Task: estimate the r²SCAN result for MgIn₂Cl₄ [C2/m].
Answer: static dielectric constant 15.2

Q: What does PBEsol give for Sc₂In₃AlN₆ [C2/m]?
A: The static dielectric constant is 42.9.

Q: What does PBEsol give for ordered BeCd₀.₅Hg₀.₅Se₂ [I4̄]?
A: The static dielectric constant is 12.3.

Q: What does r2SCAN+D3(BJ) give for rhombohedral lanthanum gallium oxide [R3̄c] (under uniaxial strain of +3.6% in the [11̄00] direction)?
A: The static dielectric constant is 31.0.
When unstrained LaGaO3 (Pnma) is measured, the static permittivity is 25 (single crystal).

Task: estimate the PBEsol result for ordered AlAs₀.₅Sb₀.₅ [C222] (remark: doubtful).
Answer: static dielectric constant 12.8

Task: estimate the r²SCAN result for scandium sesquiselenide (Sc₂Se₃) [Fddd] (remark: doubtful).
Answer: static dielectric constant 21.3

Q: What does r²SCAN give for NaMgAsO₄ [I4̄] (pressure: 5 GPa)?
A: The static dielectric constant is 4.7.

Task: estimate the r²SCAN result for ordered In₀.₂Ga₀.₂Al₀.₆As [Imm2].
Answer: static dielectric constant 11.7

Q: What does PBEsol give for lithium metastannate (Li₂SnO₃) [C2/c]?
A: The static dielectric constant is 7.6.

Task: estimate the r²SCAN result for Sr₂CdSe₂F₂ [P4̄m2].
Answer: static dielectric constant 11.0

Task: estimate the PBEsol result for wurtz-stannite MgCu₂SiS₄ ((010) plane strained biaxially by -3.6%, remaining dimensions unchanged).
Answer: static dielectric constant 8.9

Q: What does r²SCAN give for CsRb₂WO₃F₃ [R3]?
A: The static dielectric constant is 7.2.

Task: estimate the r²SCAN result for ZnSiSbAs [I2₁2₁2₁] (remark: doubtful).
Answer: static dielectric constant 14.4

Q: What does PBEsol give for half-Heusler HfIrSb (remark: doubtful)?
A: The static dielectric constant is 21.4.

Task: estimate the r²SCAN result for ordered In₀.₂Al₀.₈P₀.₈As₀.₂ [R3m].
Answer: static dielectric constant 10.2

Q: What does r²SCAN give for BeO2 [Pa-3]?
A: The static dielectric constant is 15.2.